Computed values

Within r2SCAN, Cu3Au-type VIr3 is found to have a lattice parameter a of 3.810 Å. Experiment gives it a = 3.812 Å (diffraction). The (11-20) face of In3Al2P2As3 (R3m) (6.2 Å thick film) was studied in HSE06, where its VBM depth below vacuum equals 5.7 eV. Within PBEsol, Ag replacing Au (5-fold site) in ThAu2Al2 (Cmme) (substitution level 1/12) is found to have an energy of substitution of 1.2 eV. Hg3PbS4 (Pm-3m) was studied in PBE (remark: doubtful: it includes the strain energy of another functional's geometry), where its ΔHf equals -0.1 eV per atom. Within rVV10, tetragonal SRO (I4/mcm) is found to have a net magnetic moment μ of 0.4 μB/atom. As measured, SrRuO3 (Pnma) has a net moment of 0.324 μB/atom (roughly, extrapolated to 0 K, by SQUID magnetometry, on a single crystal). The (100) face of MoGeSi (I4mm) (8.2 Å thick film) was studied in PET-OMat-S (machine-learned potential), where its surface energy equals 2.1 J/m2. Within PBE, Se replacing P (site 2 of 3) in Nb4AsP3 (Cc) (substitution level 1/12) is found to have an energy of substitution of 0.6 eV. A neutral vacancy on the Mg sublattice (next to 2 Se and 2 Te) in Mg3SeTe2 (I-4m2) (30-atom cell, chemical potentials of the pure elements) was studied in PET-OMat-S (machine-learned potential), where its defect formation enthalpy ΔHf equals 3.9 eV. 1T-vanadium disulfide was studied in vdW-DF-cx, where its density of electronic states g(E) within roughly 0.4 eV on either side of the Fermi level equals 0.623 states/eV per atom. Within PBEsol, the (010) face of FeNiB2 (Pmn21) (5.1 Å thick film) is found to have a vacuum work function of 4.6 eV. The (11-20) face of Sn3Ge (P3m1) (H-terminated 4.5 Å slab) was studied in PBE, where its E_surf with the bulk solid and H2 molecules as reference states equals 0.389 J/m2. Hf3ZrNbC3N2 (Imm2) was studied in PET-MAD-S 1.6 (machine-learned potential), where its Hill shear modulus equals 160.4 GPa, its polycrystalline Young's modulus (Hill) equals 389.5 GPa, its Γ-point frequency of the computational cell's topmost phonon branch equals 616.5 cm-1, its mixing energy relative to Hf4NbC3N2 and Zr4NbC3N2 in the Imm2 structure equals -0.388 meV atom⁻¹, its ν (Hill average) equals 0.214 and its longitudinal wave velocity of the polycrystalline aggregate equals 6.390 km/s.